Calculated properties

Q: What does DFT-PBE give for a 2D sheet of TiSnSe4 [P2/m, no. 10] (2 monolayers)?
A: The DOS within ~0.2 eV of EF is 0.226 states/eV per atom.

Task: estimate the revPBE result for the (0001) ScHf3 surface [P6_3/mmc, no. 194] (7.6 Å thick) (remark: doubtful: it includes the strain energy of another functional's geometry).
Answer: surface energy γ 1.65 J m⁻²

Task: estimate the DFT-PBE result for the (100) Sr2HfSnO6 surface [I4/m, no. 87] (11.4 Å thick) (remark: doubtful: it includes the strain energy of another functional's geometry).
Answer: surface energy γ 1.16 J m⁻²

Q: What does DFT-PBEsol give for the (0001) hcp Zn surface [P6_3/mmc, no. 194] (7.0 Å thick)?
A: The average nearest-neighbor distance is 2.635 Å, the geometric slab thickness excluding atomic radii is 4.818 Å and the smallest interatomic separation is 2.635 Å.

Task: estimate the rSCAN result for a Zr-on-Ti substitution in TiMoSi2 [Pmn2_1, no. 31] (Zr doping level: 25%).
Answer: DOS within ~0.4 eV of EF 0.498 states/eV per atom

Task: estimate the DFT-PBEsol result for a (001) film of Li4NH (about 10 Å thick).
Answer: valence band maximum below the vacuum level 2.44 eV

Task: estimate the r2SCAN+rVV10 result for the (001) WGeSi surface [Cmcm, no. 63] (11.6 Å thick) (remark: doubtful: it includes the strain energy of another functional's geometry).
Answer: surface energy γ 2.39 J m⁻²

Task: estimate the DFT-PBEsol result for MnReSb8 [P1].
Answer: calculated density 7.884 g cm⁻³, average nearest-neighbor distance 2.600 Å, a-axis length 6.315 Å, unit-cell edge length b 7.031 Å, unit-cell parameter c 7.061 Å and mean nearest-neighbour (NN) distance of rhenium for a coordination number of 6 2.655 Å

Task: estimate the SevenNet-l3i5 (machine-learned potential) result for a S-on-Te substitution in ordered ZnTe0.25Se0.75 [P-43m, no. 215] (1-in-4 replacement).
Answer: substitution energy -0.70 eV

Task: estimate the WC result for the (11-20) ordered Hg0.25Mg0.75S0.5Te0.5 surface [P3m1, no. 156] (10.8 Å thick) (remark: doubtful: it includes the strain energy of another functional's geometry).
Answer: surface energy γ 0.30 J m⁻²

Q: What does DFT-PBE give for Ga2LuAlO6 [R3, no. 146]?
A: The orientationally averaged effective hole mass (harmonic average) is 1.886 mₑ.

Task: estimate the DFT-PBEsol result for the (110) Ge-IV surface (H-terminated 7.4 Å slab).
Answer: slab thickness between the outermost non-H nuclei 7.009 Å and minimum interatomic distance excluding H atoms 2.411 Å

Q: What does DFT (LDA) give for a (10-10)-oriented film of Ta2NbN3 (approximately 14 Å thick, indexed in the unit cell of the ordered structure)?
A: The E_vac − EF is 4.91 eV.

Task: estimate the DFT-PBEsol result for the (10-10) MoN surface [P6_3/mmc, no. 194] (7.4 Å thick).
Answer: surface energy γ 2.36 J m⁻²

Task: estimate the DFT-PBEsol result for the (100) ordered W0.5Mo1.5N surface [Imm2, no. 44] (4.2 Å thick).
Answer: surface energy γ 2.32 J m⁻²

Task: estimate the DFT-PBEsol result for Ta3SbO10 [Pmm2, no. 25].
Answer: theoretical maximum bandgap in the neighbourhood of the Fermi energy 1.264 eV and theoretical HOMO-LUMO gap 1.264 eV

Q: What does DFT-PBEsol give for a neutral Sb vacancy (next to 1 Al and 3 In) in ordered In0.5Al0.5Sb [P3m1, no. 156] (36 atoms/cell) (remark: doubtful)?
A: The total spin magnetic moment of the cell is 0.125 μB and the max. atomic spin moment ms is 0.007 μB.

Task: estimate the DFT-PBE result for the (110) surface of B2 FeRh [Pm-3m] (8.5 Å film).
Answer: total magnetic moment per atom 2.12 μB per atom

Task: estimate the DFT-PBEsol result for hcp Pb [P6_3/mmc, no. 194].
Answer: a-axis length 3.439 Å, unit-cell parameter c 5.831 Å, calculated density 11.52 g cm⁻³, average nearest-neighbor distance 3.439 Å and smallest interatomic separation 3.439 Å
As measured, it has a = 3.48, c = 5.59 Å (diffraction). As measured, Pb (Fm-3m) has a density of 11.34 g/cm³ (at STP).

Task: estimate the DFT-PBE result for a (100)-oriented film of Ta3B2 (approximately 9 Å thick, with V on the outermost Ta sites).
Answer: DOS within ~0.2 eV of EF 0.644 states/eV per atom

Task: estimate the DFT-PBE result for a neutral Sc-on-Ga antisite in Sc2GaAlN4 [R3m] (32-atom cell, from the pure elements).
Answer: energy of formation -3.67 eV

Q: What does DFT-PBE give for SnSi5 [Cm, no. 8]?
A: The theoretical E_gap is 0.34 eV.

Q: What does DFT (LDA) give for a (10-10)-oriented film of AuCuSb2 (approximately 11 Å thick, with Pb on the outermost Sb sites)?
A: The DOS within ~0.2 eV of EF is 0.348 states/eV per atom.

Q: What does DFT-r2SCAN give for Ge2Sb2SeTe4 [Cm]?
A: The mean nearest-neighbour (NN) distance of germanium for a coordination number of 6 is 3.022 Å.

Task: estimate the PET-OMat-S (machine-learned potential) result for the (100) MnCoF4 surface [Cmmm, no. 65] (6.7 Å thick) (remark: not the ground state).
Answer: surface energy γ 0.50 J m⁻²

Task: estimate the PBE+D3(BJ) result for a 2D sheet of SnPtS3Se [Pm, no. 6] (2 monolayers).
Answer: CBM effective mass 0.72 mₑ

Q: What does DFT (LDA) give for a 2D sheet of ordered MoSe0.5S0.5Te (remark: doubtful)?
A: The EA is 4.68 eV.

Task: estimate the SevenNet-l3i5 (machine-learned potential) result for the (100) surface of VS2 [P42/mnm] (17.0 Å film).
Answer: surface energy γ -0.04 J m⁻²

Task: estimate the r2SCAN+rVV10 result for face-centered cubic Ir.
Answer: DOS within ~0.4 eV of EF 0.896 states/eV per atom

Q: What does PBE+D3(BJ) give for a 2D sheet of ordered Sn0.75Ge0.25S2 [P2/m, no. 10] (2 monolayers)?
A: The EA is 5.44 eV.

Task: estimate the BLYP result for the (110) RuCuAl2 surface [P4/mmm, no. 123] (4.3 Å thick).
Answer: E_vac − EF 4.13 eV

Task: estimate the DFT-r2SCAN result for the (001) rock-salt MgS surface [Fm-3m, no. 225] (7.8 Å thick).
Answer: EA 2.38 eV